Q: What does DD-r²SCANH with spin-orbit coupling give for hexagonal cadmium(II) sulfide?
A: The theoretical energy gap is 2.7 eV.
Experimentally, it has a band gap of 2.5 eV.

Q: What does hybrid DFT (HSE06) give for stannite-type CuZn₂InSe₄?
A: The theoretical energy gap is 1.5 eV.

Q: What does DFT (r2SCAN) give for Dy₃Ni₃Ga₈ in Immm (remark: 4f levels left out)?
A: The theoretical energy gap is 0.0 eV.

Q: What does r²SCAN+rVV10 give for SrAg2Sn2 in I4/mmm?
A: The theoretical energy gap is 0.0 eV.